Simulation summary

Formula & Symmetry & System & Theory & Remark & Result & expt. \\
\hline
HfCd2O4 & C2/m, monoclinic & +2.25% equibiaxial strain in (001), other strain components zero & LDA & - & calculated band gap 1.66 eV & - \\
PtSi2 & Pnnm, orthorhombic & - & MACE-MPA-0 (machine-learned potential) & - & volume 16.4 Å³/atom & - \\
FeCrW2 & Fm-3m, cubic & using the Ta2CrFe cell parameters & HSE06 & - & magnetic moment 0.58 μB/atom & - \\
Ga2CrS4 & P-3m1, trigonal & (0001) in-plane biaxial strain of +0.75% & r²SCAN+rVV10 & - & strain normal to the (0001) plane -0.435 % & - \\
Cu3Te2 & P-3m1, trigonal & - & HISS & - & density of states within about 0.2 eV of the Fermi level 0.282 states/eV per atom & - \\
Sc5BN6 & P2/m & - & HSE06 & - & calculated smallest direct gap 1.165 eV; hole mass (harmonic mean over directions) 0.382 m_e & - \\
LiH3N3C3O3Cl & R3m & - & r2SCAN & doubtful: two programs disagree under PBEsol & lattice constant c 9.474 Å & a = 7.708, c = 9.448 Å (298 K, diffraction) \\
Re2WS5Te & Cm, monoclinic & - & optB86b-vdW & - & density of states within about 0.2 eV of the Fermi level 0.307 states/eV per atom & - \\